DFT results

## ordered Mg₀.₅Zn₀.₅Se in P6₃mc, (0001) plane strained biaxially by +3.6%, remaining dimensions unchanged
PBE results
frequency of the lowest Γ-point optical mode (negative values denote imaginary frequencies): 41.90 cm-1

## HfY₂GeO₇ in Cm
HSE06@PBE results
calculated lowest direct bandgap: 6.123 eV

## AlH3 in R-3c
PBE results
average volume per atom: 9 Å³/atom
experiment: AlH3 (Pnnm): volume = 9.52 Å³/atom (293 K, diffraction)

## NbTiCN in P-6m2
PBE results
electronic density of states near the Fermi level (within about 0.2 eV): 0.465 states/eV per atom
mean Fermi speed: 5.065 10⁵ m/s

## RhCu₃Al₈ intermetallic in C2
r2SCAN results
remark: doubtful: it includes the strain energy of another functional's geometry
ΔHf: -0.3 eV atom⁻¹

## InGa₃Al₂N₆ (indium gallium aluminum nitride) in R3, biaxial ε∥ = -1.5%, (0001) plane
HSE06@PBE results
calculated bandgap: 3.4 eV

## CO₂ in P3₁21
PBE results
calculated lowest direct bandgap: 6.296 eV

## Ag₃Cu₂NiSn₂ intermetallic in Amm2, (010) plane strained biaxially by -2.25%, remaining dimensions unchanged
optB88-vdW results
electronic density of states near the Fermi level (within about 0.2 eV): 0.412 states/eV per atom
E_strain: 12.46 meV per atom
avg. in-plane stress (+ = tension): -5.543 GPa

## Tl₂MnAlO₄ (thallium manganese aluminum oxide) in Imma
PBE+U results
total magnetic moment per atom: 0.0 μB per atom

## Ag₄InBi intermetallic in R3
PBEsol results
crystallographic density Dx: 10.40 g cm⁻³
mean nearest-neighbour distance: 2.922 Å
unit-cell edge length a: 5.545 Å
c-axis length: 13.58 Å
Ag-site bond distance averaged over the first neighbor shell: 2.978 Å

## double perovskite WMgSr₂O₆ in I4/m, -0.8% uniaxial strain parallel to [001]
PBE results
remark: doubtful
electron effective mass: 1.26 m_0

## Na3As-type Li₃P, biaxial ε∥ = +0.5%, (11-20) plane
PBE results
E_strain: 0.215 meV per atom
avg. in-plane stress (+ = tension): 0.495 GPa

## NbMo₃Se₈ (niobium molybdenum selenide) in P-6m2
GFN1-xTB (tight binding) results
average volume per atom: 19 Å³/atom

## In4As3P in P-43m
MACE-MPA-0 (machine-learned potential) results
average volume per atom: 29 Å³/atom

## ordered GaP₀.₅Sb₀.₅ in R3m, biaxial ε∥ = +0.5%, (0001) plane
SevenNet-0 (machine-learned potential) results
average volume per atom: 25 Å³/atom

## Ta₂NbC₃ (tantalum niobium carbide) in P-62c
r2SCAN results
average volume per atom: 12 Å³/atom

## In₂ScAlO₆ (indium scandium aluminum oxide) in P4/mmm, at the lattice parameters of La₂ScAlO₆
PBEsol results
mean nearest-neighbour distance: 2.059 Å
mean In-site bond distance (CN = 12): 2.758 Å

## Sr₂ZrSnO₆ (strontium zirconium tin oxide) in C2/m
rigid-ion Morse (force field) results
average volume per atom: 14 Å³/atom

## Ag₃Zn₃Ga₂ intermetallic in Amm2
rev-vdW-DF2 results
remark: doubtful
electronic density of states near the Fermi level (within about 0.2 eV): 0.261 states/eV per atom

## Sn3SiC4 in P-43m
PBE results
calculated bandgap: 1.6 eV

## TiV₂MoN₄ (titanium vanadium molybdenum nitride) in P-3m1, P-3m1-type order, 18% pairs of dissimilar atoms
PBEsol results
average volume per atom: 9 Å³/atom

## LuYO3 in P3m1, +1% biaxial strain in the (0001) plane
PET-OMat-S (machine-learned potential) results
average volume per atom: 13 Å³/atom

## CoZnO₂ (cobalt zinc oxide) in P3m1
LDA results
remark: not the ground state
mean Fermi speed: 1.410 10⁵ m/s
spin polarization around the Fermi energy: -48.26 %
highest spin magnetic moment among all atomic sites: 2.181 Bohr magnetons

## YScIn2N4 in R-3m
PBEsol0 results
calculated lowest direct bandgap: 3.615 eV

## Ni₁₂HgAl₃ intermetallic in P4/mmm
r2SCAN results
remark: doubtful: it includes the strain energy of another functional's geometry
ΔHf: -0.3 eV atom⁻¹

## TiNi₄Al intermetallic in F-43m, biaxial ε∥ = -1.6%, (001) plane
r2SCAN results
crystallographic density Dx: 7.280 g cm⁻³
mean nearest-neighbour distance: 2.424 Å
d_min(Ni–first shell): 2.287 Å
maximum distance from Ni to its first-shell neighbors: 2.336 Å
ε⊥ (normal to the (001) plane): 1.783 %

## Mg3ZnO4 in Cmmm, +1.5% uniaxial strain along [100]
PBE results
E_strain: 1.542 meV per atom
uniaxial stress (+ tensile, − compressive): 3.540 GPa

## YAlN₂ (yttrium aluminum nitride) in P4/mmm
AM05 results
remark: without LO-TO splitting
top zone-centre optical mode: 608 cm-1

## GeSi₂N₄ in Cc, uniaxially strained by -3% along [001], zero transverse strain
PBE+D3(BJ) results
calculated lowest direct bandgap: 3.661 eV

## HfNi₄Sn intermetallic in F-43m, (001) plane strained biaxially by +2%, remaining dimensions unchanged
r2SCAN results
electronic density of states near the Fermi level (within about 0.2 eV): 0.861 states/eV per atom
E_strain: 12.74 meV per atom
avg. in-plane stress (+ = tension): 7.471 GPa

## Hg2Zn2S3Se in P3m1, +2.4% biaxial strain in the (11-20) plane, other dimensions held
PET-OMat-S (machine-learned potential) results
E_strain: 10.71 meV per atom
avg. in-plane stress (+ = tension): 2.780 GPa

## Zr₃VO₈ (zirconium vanadium oxide) in Pm-3m
HSE06 results
total magnetic moment per atom: 0.1 μB per atom